Simulation summary

formula  symmetry  system  theory  remark  result  measured
orthorhombic La1 Nd2 O12 Ta3  No. 36  -  r2SCAN  4f moments left out  magnetic moment per atom 0.00 μB/atom  -
Y3NiAl3Si2  P-62m  -  r2SCAN  -  magnetic moment per atom 0.00 μB/atom  -
A15 vanadium-gallium  -  -  r2SCAN  -  formation energy per atom -0.25 eV per atom  -
tetragonal Ge2 Hf2 Nb1 Ti1  No. 131  -  r2SCAN  -  theoretical band gap 0.00 eV  -
B2 thallium bromide  -  -  vdW-DF-cx  -  theoretical direct band gap 1.72 eV  smallest direct gap = 3.05 eV (optical)
Rb2LiAlF6  Fm-3m  compare: structure  PBEsol against the same structure  -  PBEsol energy relative to the lower-energy structure in its trial report 17 meV atom⁻¹  -
zincblende boron nitride  -  -  r2SCAN  -  bulk modulus 392 GPa  bulk modulus = 395 GPa (zinc blende, single crystal, 295 K, x-ray diffraction in diamond anvil cell)
tetragonal Bi1 Lu2 Pd4 Tl1  No. 123  -  r2SCAN  -  formation energy per atom -0.71 eV per atom  -
orthorhombic Lu1 O3 Sb1  No. 62  -  r²SCAN+rVV10  -  volumetric mass density 8.21 g/cc; energy relative to competing phases 143 meV atom⁻¹; cohesion energy 5.78 eV per atom  -
cubic perovskite potassium cobalt fluoride  -  transition: Néel  r²SCAN+U fit to orders, mean field  -  molecular-field Néel point (fit to ordered spin states) 193 K  -
double perovskite Ba2MnMoO6  -  -  HSE06  -  maximum local magnetic moment 4.23 μ_B; saturation magnetisation μ_0M_s 0.00 T  ordered moment = 4.04 μB (cubic rock-salt-ordered double perovskite, powder, for Mn, neutron diffraction)
BaGaSnH  P3m1  -  PBE  -  magnetic moment per atom 0.00 μB/atom  -
orthorhombic Ag1 I1 Te3  No. 53  -  HSE06  -  theoretical band gap 1.58 eV  -
Li2Pt2Al3Sn  R3m  -  r2SCAN  -  formation energy per atom -0.73 eV per atom  -
chalcostibite copper antimony disulfide  -  -  HSE06  -  theoretical direct band gap 1.60 eV  smallest direct gap = 1.6 eV (300 K, optical absorption)
trigonal Ge3 S2 Se3 Zr1  No. 156  -  r²SCAN+rVV10  -  magnetic moment per atom 0.00 μB/atom  -
rhombohedral Ba2 Mn1 Ni1 O6  No. 166  -  HSE06  -  bandgap calculated with the HSE06 hybrid functional 0.00 eV  -
NiReO4  Cmmm  -  PBE  -  maximum local magnetic moment 1.22 μ_B; saturation magnetisation μ_0M_s 0.00 T; magnitude of the spin polarisation of the Fermi-level density of states 0.0 %; min(E_non-FM) − EFM -66 meV per magnetic atom  -
Cs2P4S11  C2  -  DD-r²SCANH with spin-orbit coupling  -  theoretical band gap 4.16 eV  -
cubic Nb3 Sb7  No. 229  -  r2SCAN  -  magnetic moment per atom 0.00 μB/atom  -
BaPrNiO4  P4/nmm  -  r2SCAN  -  formation energy per atom -2.48 eV per atom  -
cubic La2 Mn1 O6 Ti1  No. 225  -  r²SCAN+U  -  theoretical direct band gap 1.18 eV  -
orthorhombic lead carbonate  No. 59  -  r²SCAN+rVV10  -  magnetic moment per atom 0.00 μB/atom  -
orthorhombic Be1 Ir1 Zr1  No. 62  -  r2SCAN  -  theoretical band gap 0.00 eV  -